{"formula": "CuRhSb₆", "sg": "#12", "xc": "r²SCAN+rVV10", "calculated VBM–CBM gap [eV]": 0.00}
{"formula": "O₄PbPu", "sg": "#57", "xc": "r²SCAN+U", "depth of the other spin channel's band edge below the valence band maximum [eV]": 0.12, "width of the fully spin-polarized energy window above the CBM [eV]": 0.81}
{"formula": "Cr₃PtV₄", "sg": "#123", "xc": "r2SCAN", "imaginary part of the interband dielectric function at 0.5 eV": 69, "imaginary part of the interband dielectric function at 0.75 eV": 44, "imaginary part of the interband dielectric function at 1 eV": 38, "imaginary part of the interband dielectric function at 1.25 eV": 32, "imaginary part of the interband dielectric function at 1.5 eV": 31, "imaginary part of the interband dielectric function at 2 eV": 27}
{"formula": "CaFeO₃", "sg": "#74", "xc": "r²SCAN+U", "3d-projected local density of states at the Fermi level per eV per calcium atom": 0.004, "3d-projected local density of states at the Fermi level per eV per iron atom": 0.12, "2p-projected local density of states at the Fermi level per eV per oxygen atom": 0.13}
{"formula": "K₃LaS₆U₂", "sg": "#12", "xc": "r²SCAN+rVV10", "m_e*[010] [m_e]": 0.25, "electron effective mass at 2° from the a axis [m_e]": 0.28, "effective mass of electrons at an angle of 2° to the normal of the ab plane [m_e]": 0.74}
{"formula": "PbPd₂Tb₂", "sg": "#127", "xc": "r2SCAN", "average Tb Bader charge [e]": 1.56, "average Pd Bader charge [e]": -1.23, "average Pb Bader charge [e]": -0.67}
{"formula": "AsBr₂IZn₃", "sg": "#6", "xc": "r²SCAN+rVV10 shifted to the HSE06 gap", "long-wavelength refractive index": 2.24, "high-frequency dielectric constant": 5.02, "refractive index at 589 nm": 2.38, "optical anisotropy Δn in the long-wavelength limit": 0.065, "birefringence (λ = 589 nm)": 0.106, "photon energy hν at the 1 per micron onset of direct absorption [eV]": 2.69}
{"formula": "C₁₁H₁₆O₂S₅", "sg": "#4", "xc": "r²SCAN+rVV10", "2p orbital population per C atom (occupied states)": 2.8, "occupied C 2p band centre relative to the VBM [eV]": -5.60, "1s orbital population per H atom (occupied states)": 0.7, "occupied H 1s band centre relative to the VBM [eV]": -5.61, "2p orbital population per O atom (occupied states)": 4.4, "occupied O 2p band centre relative to the VBM [eV]": -4.01}
{"formula": "AlTe", "sg": "R-3m", "xc": "r²SCAN+rVV10", "3p orbital population per Al atom (occupied states)": 1.9, "5s orbital population per Te atom (occupied states)": 1.7, "occupied Te 5s band centre relative to the VBM [eV]": -11.64, "5p orbital population per Te atom (occupied states)": 4.3, "occupied Te 5p band centre relative to the VBM [eV]": -3.14}
{"formula": "GeIrTe4", "sg": "C2/m", "xc": "r²SCAN+rVV10", "plasma energy ħω_p [eV]": 3.63, "r.m.s. Fermi speed [×10⁵ m/s]": 5.35, "ρλ [×10⁻¹⁶ Ω m²]": 21.4, "minimum plasma frequency [eV]": 2.98, "ħω_p (max) [eV]": 4.04, "ρ_0λ along the best axis [×10⁻¹⁶ Ω m²]": 17.6}
{"formula": "trigonal B₇FMn₃O₁₃ boracite", "xc": "r²SCAN+U", "maximum spin moment within an atomic sphere [μ_B]": 4.23, "mean spin splitting ⟨ΔE_s⟩ of the filled bands (topmost 1 eV) [eV]": 0.011, "average spin splitting in the lowest 1 eV of unoccupied states [eV]": 0.010, "stabilization energy of the best altermagnetic state over the best competing magnetic state [meV per magnetic atom]": 0.3}
{"formula": "FeO₃Ti", "sg": "#1", "xc": "r²SCAN+U", "remark": "One compound that might be among its lowest competing phases, Fe15Ti13O42 (from the Materials Project, space group P1, with 70 atoms in its primitive cell), went uncalculated, so the energy above the hull may be too low", "energy above the convex hull [meV/atom]": 0.0}
{"formula": "Ba₆Pt₂Rh", "sg": "#58", "xc": "r2SCAN", "elastic constant C11 [GPa]": 28.9, "elastic constant C12 [GPa]": 11.9, "elastic constant C13 [GPa]": 13.4, "elastic constant C22 [GPa]": 39.7, "elastic constant C23 [GPa]": 15.7, "elastic constant C33 [GPa]": 36.8}
{"formula": "KBiP2S6", "sg": "P21", "xc": "r2SCAN", "conduction-band effective mass [m_e]": 5.00}
{"formula": "La2OSBr2", "sg": "Pmc21", "xc": "r²SCAN+rVV10 shifted to the HSE06 gap", "long-wavelength refractive index": 2.12, "high-frequency dielectric constant": 4.49, "refractive index at 589 nm": 2.19, "optical anisotropy Δn in the long-wavelength limit": 0.068, "birefringence (λ = 589 nm)": 0.075, "V-number": 22}
{"formula": "CdF₈Tl₆", "sg": "#148", "xc": "r2SCAN", "ΔE_f [eV atom⁻¹]": -1.98}
{"formula": "Fe₆GeTi", "sg": "#123", "xc": "r2SCAN", "density of states at the Fermi level [per eV per atom]": 0.58}
{"formula": "antiferroelectric CKN", "xc": "r2SCAN", "ΔE_f [eV atom⁻¹]": -0.38, "lab value": "CKN (Fm-3m): formation enthalpy = -113 kJ/mol (298 K)"}
{"formula": "Ge₆Rh₄Y", "sg": "#121", "xc": "r2SCAN", "bulk modulus B [GPa]": 147}
{"formula": "CuI₆Np", "sg": "#12", "xc": "HSE06", "calculated VBM–CBM gap [eV]": 1.04}
{"formula": "K2Li2GeO4", "sg": "P-1", "xc": "HSE06", "calculated minimum vertical gap between the valence and conduction bands [eV]": 5.44, "calculated band-gap energy (incl. SOC) [eV]": 5.37}
{"formula": "F₆MnSn₂", "sg": "#15", "xc": "r²SCAN+U", "elastic constant C11 [GPa]": 21.3, "elastic constant C12 [GPa]": 3.6, "elastic constant C13 [GPa]": 2.0, "elastic constant C22 [GPa]": 32.4, "elastic constant C23 [GPa]": 7.4, "elastic constant C33 [GPa]": 26.3}
{"formula": "CdCr₂O₈Y", "sg": "#119", "xc": "r²SCAN+U", "2p orbital population per O atom (occupied states)": 4.8, "normalized first moment of the occupied O 2p projected density of states about E_F [eV]": -4.34}
{"formula": "C₂CaMn₂", "sg": "#70", "xc": "r2SCAN", "bare intraband plasma frequency ħω_p [eV]": 2.14, "lowest of the three principal unscreened plasma energies [eV]": 2.06, "lowest bulk plasmon energy [eV]": 13.31, "solar absorptance of an opaque sample [%]": 55, "VLT (10 nm film) [%]": 36, "hyperbolic window width [eV]": 0.00}
{"formula": "In₅Pd₂Y₄", "sg": "#10", "xc": "r2SCAN", "5p orbital population per In atom (occupied states)": 2.2, "normalized first moment of the occupied In 5p projected density of states about E_F [eV]": -2.36}
{"formula": "Pd₆PtSc₂", "sg": "#69", "xc": "r2SCAN", "interband ε_2 averaged over 800–2500 nm": 27}
{"formula": "CaAu2F8", "sg": "Pnnm", "xc": "r2SCAN", "5d orbital population per Au atom (occupied states)": 8.6, "occupied Au 5d band centre relative to the VBM [eV]": -2.47, "2p orbital population per F atom (occupied states)": 5.6, "occupied F 2p band centre relative to the VBM [eV]": -2.60}
{"formula": "Al₁₁Ba₃", "sg": "#71", "xc": "r2SCAN", "imaginary part of the interband dielectric function at 0.5 eV": 81, "imaginary part of the interband dielectric function at 0.75 eV": 51, "imaginary part of the interband dielectric function at 1 eV": 35, "imaginary part of the interband dielectric function at 1.25 eV": 34, "imaginary part of the interband dielectric function at 1.5 eV": 29, "imaginary part of the interband dielectric function at 2 eV": 28}
{"formula": "NiRuSb₂Ti₂", "sg": "#122", "xc": "HSE06", "calculated minimum vertical gap between the valence and conduction bands [eV]": 0.96, "calculated band-gap energy (incl. SOC) [eV]": 0.75, "calculated minimum direct band gap with spin-orbit coupling [eV]": 0.94}
{"formula": "Cl₄FeTl₂", "sg": "#4", "xc": "r²SCAN+U+rVV10", "remark": "Some of its fitted couplings may be false, so none of these values can be relied on", "paramagnetic Curie temperature θ_p [K]": -4.2}
{"formula": "CuF₇Na₂Ni", "sg": "#74", "xc": "r²SCAN+U shifted to the HSE06 gap", "refractive index along the a axis at 589 nm": 2.87, "refractive index for 589 nm light polarised parallel to the b-axis": 2.96, "n_c(589 nm)": 2.13}
{"formula": "La₂PtRhSi₄", "sg": "#38", "xc": "r2SCAN", "absolute local spin moment on Rh including SOC [μ_B]": 0.32, "total spin moment M_spin with spin–orbit coupling (SOC) [μB per formula unit]": 0.61}